Computed values

CuAg [P-6m2] by SevenNet-0 (machine-learned potential) -> G_Hill 24.12 GPa, Young's modulus E in the Hill approximation 67.03 GPa, elastic stiffness c11 128.9 GPa, elastic stiffness c12 89.99 GPa, elastic stiffness c13 77.64 GPa, elastic stiffness c33 165.4 GPa
ordered Cs1.5Rb0.5S [P-4m2] by GGA-PBEsol -> reciprocal of the direction-averaged inverse hole effective mass 1.928 mₑ, G_Hill 6.54 GPa, Young's modulus E in the Hill approximation 17.29 GPa, elastic stiffness c11 24.43 GPa, elastic stiffness c12 13.99 GPa
Be2CuInS4 [I-42m] by r²SCAN+D4 -> average volume per atom 17.4 Å3/atom
lithium zinc bromide (Li2ZnBr4) [P-42m] by r²SCAN+D3(BJ) -> total (electronic + ionic) dielectric constant 4.9
lanthanum yttrium sulfide (LaYS2) [R-3m] by SevenNet-l3i5 (machine-learned potential) (remark: without LO-TO splitting) -> ω_max(Γ) 277 1/cm
wolframite NiWO4, biaxially strained by +2% in the (001) plane by r²SCAN (remark: not the ground state; without LO-TO splitting) -> ω_max(Γ) 862 1/cm [observed: unstrained NiWO4 (wolframite, monoclinic, P2/c): highest zone-centre phonon 891 cm⁻¹ (powder, Raman)]
SrAg4P2 [R-3m] by HISS (remark: doubtful) -> theoretical band gap E_g 0.21 eV
intermetallic Ta3Co2Rh3 [Cmmm] by HSE -> average volume per atom 14.3 Å3/atom
ZnCd4S2Te3 [R3m] by LDA+U -> average volume per atom 27.9 Å3/atom
ordered In0.25Al0.75Se [P6_3mc], pressure: 3 GPa by DD-r²SCANH -> theoretical band gap E_g 1.81 eV
gold rhodium fluoride (AuRhF4) [Cmmm] by HSE06+D3(BJ) -> E_f -1.13 eV per atom
lithium barium silver antimonide (LiBa2AgSb2) [P-6m2] by GGA-PBEsol -> elastic stiffness c13 23.08 GPa, elastic stiffness c33 50.25 GPa, elastic stiffness c44 27.45 GPa, ν_VRH 0.218, polycrystalline longitudinal elastic wave velocity v_l 3.645 km/s, S-wave velocity of the polycrystalline material 2.187 km/s